{"compound": "hexagonal Ti2InB2", "space_group": "P-6m2, #187", "method": "DFT (r2SCAN)", "ρ(300 K) for 8 nm × 8 nm wire from r2SCAN [uOhm cm]": 23.6}
{"compound": "hexagonal V3Mo2Ge3", "space_group": "P63/mcm, #193", "method": "DFT (PBEsol)", "calculated band-gap energy [eV]": 0.00}
{"compound": "orthorhombic Fe2Pd", "space_group": "Immm, #71", "system": "(103) face", "method": "DFT (r2SCAN)", "specific surface energy [J/m²]": 1.97}
{"compound": "monoclinic Li3MgGeP3", "space_group": "Cm, #8", "system": "bands: hse06, direction: fastest, kelvin: 300, field: 100, length: 50", "method": "ensemble Monte Carlo (on r²SCAN's valleys corrected by HSE06)", "remark": "with couplings borrowed from higher states", "electron drift velocity under an applied field of 100 kV/cm [10⁷ cm/s]": 1.86, "average carrier energy for electrons under a 100 kV/cm applied field [eV]": 0.180, "transient electron drift velocity averaged over the initial 50 nm at 100 kV/cm [10⁷ cm/s]": 1.85, "electron drift mobility in the field direction from Monte Carlo simulation [cm² V⁻¹ s⁻¹]": 450}
{"compound": "cubic iron mononitride", "space_group": "F-43m, #216", "observed": "FeN (P63/mmc): bulk modulus = 185 GPa (single crystal, single-crystal synchrotron XRD in a diamond anvil cell)", "method": "DFT (r2SCAN)", "K0 [GPa]": 168}
{"compound": "monoclinic InSb2S4Cl", "space_group": "C2/m, #12", "method": "r²SCAN+rVV10", "K0 [GPa]": 18}
{"compound": "Rh2O3(II)-type iron(III) oxide", "space_group": "Pbcn, #60", "system": "gap: HSE06, wavelength: 193, thickness: 500", "observed": "Fe2O3 (α, R-3c): electronic permittivity = 6.7 (along c, 298 K, infrared-active phonon modes)", "method": "r²SCAN+U with independent particles and HSE06's gap", "polarization-dependent absorption edge shift [eV]": 0.11, "absorption coefficient at 193 nm [per μm]": 107.50, "theoretical maximum solar cell efficiency for a film 500 nm thick [%]": 2.8, "high-frequency dielectric constant ε∞ in the independent-particle approximation": 5.86, "Abbe's number": 10.3}
{"compound": "tetragonal K5TaO4", "space_group": "P4/nbm, #125", "method": "DFT (r2SCAN)", "V/N [A^3/atom]": 27.6}
{"compound": "orthorhombic hafnia", "space_group": "Pmn21, #31", "observed": "HfO2 (phase not stated): band gap = 5.8 eV", "method": "G0W0 with spin-orbit coupling", "calculated band-gap energy [eV]": 5.83}
{"compound": "orthorhombic Cs2CdSnTe4", "space_group": "Fddd, #70", "system": "(011) face", "method": "r²SCAN+rVV10", "ionization potential [eV]": 4.41}
{"compound": "monoclinic Cs2TiMo3O12", "space_group": "C2, #5", "method": "DD-r²SCANH with spin-orbit coupling", "calculated band-gap energy [eV]": 6.48}
{"compound": "tetragonal Ni4Ru2Rh", "space_group": "I4/mmm, #139", "method": "Meep, on r²SCAN", "ER of the wire-grid polarizer (WGP) at 365 nm [dB]": 31.3, "WGP transmittance at 365 nm [%]": 77}
{"compound": "tetragonal Cs3RbPb2Ge2", "space_group": "I-42d, #122", "method": "Boltzmann equation in r²SCAN+rVV10", "off-diagonal share of the lattice thermal conductivity at 300 K from r2SCAN Boltzmann transport [%]": 47.72, "ratio of κL in the most conductive direction to that in the least conductive at 300 K (Boltzmann transport, r²SCAN)": 1.05, "lowest principal lattice thermal conductivity at 300 K from the phonon Boltzmann equation with r2SCAN force constants [W/(m K)]": 0.22, "⟨Γ/ω⟩ (phonon BTE, r2SCAN, 300 K) [%]": 6.25, "isotropically averaged lattice contribution to the thermal conductivity at 300 K (vdW-corrected r2SCAN) [W/(m K)]": 0.22}
{"compound": "cubic Y2H3F", "space_group": "Pn-3m, #224", "method": "r²SCAN, for the best-conducting or the mean polarisation", "lowest plasmon resonance energy (max-conductivity or avg. polarization) [eV]": 1.32}
{"compound": "SrRhAl4Ge2", "space_group": "P4/mmm", "method": "r²SCAN, with independent particles", "film k at 365 nm": 3.00, "film n at 365 nm": 2.67}
{"compound": "orthorhombic lutetia", "space_group": "Pbcn, #60", "system": "(100) face", "method": "DFT (r2SCAN)", "specific surface energy [J/m²]": 1.36}
{"compound": "ZrSeS2", "space_group": "P21/m", "system": "carriers: electrons", "method": "hybrid DFT (HSE06)", "smallest HSE06 direct gap between the first and second conduction bands near the band edge (up to 5 eV) [eV]": 0.26, "HSE06-calculated limited DOS effective mass of electrons [m_e]": 0.56}
{"compound": "Cs4VSe4", "space_group": "P42/nmc", "method": "DFT (r2SCAN)", "modulus of rigidity (G) [GPa]": 5, "Young's modulus E [GPa]": 14}
{"compound": "Na4CdP2", "space_group": "C2", "method": "r²SCAN+rVV10", "V/N [A^3/atom]": 22.1}
{"compound": "orthorhombic barium orthotitanate", "space_group": "Fmm2, #42", "observed": "Ba2TiO4 (P21/c): formation enthalpy = -2243 kJ/mol", "method": "DFT (PBEsol)", "E_f [eV per atom]": -3.09}
{"compound": "hexagonal BaCo2Al9", "space_group": "P6/mmm, #191", "method": "DFT (r2SCAN)", "V/N [A^3/atom]": 17.7}
{"compound": "CoFe2Se2S", "space_group": "Pmmn", "method": "DFT (r2SCAN)", "E_f [eV per atom]": -0.42}
{"compound": "cubic Ca3ZnO", "space_group": "Pm-3m, #221", "method": "DFT (r2SCAN)", "E_f [eV per atom]": -1.33}
{"compound": "trigonal Li5Be2Si2", "space_group": "P-3m1, #164", "method": "DFT (r2SCAN)", "magnetic moment [μB per atom]": 0.00}
{"compound": "orthorhombic BeSiS3", "space_group": "C2221, #20", "system": "temperature: 300", "method": "Boltzmann equation in the hybrid HSE06", "direction-averaged lattice thermal conductivity κ_lat at 300 K from the HSE06 phonon BTE [W/(m K)]": 23.47, "lowest directional lattice thermal conductivity at 300 K from the Boltzmann transport equation with HSE06 [W/(m K)]": 16.65, "κph anisotropy ratio (max/min, 300 K, HSE06-BTE)": 1.64, "average phonon broadening relative to mode frequency at 300 K from the BTE with the HSE06 hybrid functional [%]": 0.48, "wave-like tunneling fraction of κL at 300 K from the Boltzmann transport equation with HSE06 [%]": 0.51}
{"compound": "orthorhombic calcium antimonide", "space_group": "Pnma, #62", "system": "temperature: 900, bands: hse06, carriers: holes, doping: 19", "method": "strained cells' stresses (r²SCAN)", "P-wave modulus (AMSET input) [GPa]": 70}
{"compound": "rhombohedral Al2BiSb", "space_group": "R3m, #160", "method": "r²SCAN+rVV10", "calculated band-gap energy [eV]": 0.89}
{"compound": "trigonal Tm15H4O15F11", "space_group": "P3m1, #156", "method": "DFT (r2SCAN)", "crystallographic density Dx [g/cm³]": 9.04, "formation energy with respect to competing phases [meV per atom]": 13}
{"compound": "cubic Fe2CoIr", "space_group": "Fm-3m, #225", "method": "DFT (r2SCAN)", "modulus of rigidity (G) [GPa]": 91, "Young's modulus E [GPa]": 239}
{"compound": "MgGeAs2", "space_group": "Pna21", "method": "DFT (r2SCAN)", "K0 [GPa]": 59}
{"compound": "cubic Ho4Sb3", "space_group": "I-43d, #220", "system": "(211) face", "method": "r²SCAN+rVV10", "specific surface energy [J/m²]": 1.26}
{"compound": "tetragonal Na3BeF5", "space_group": "I4/mcm, #140", "method": "hybrid DFT (HSE06)", "calculated smallest direct band-gap energy Eg,dir [eV]": 8.57}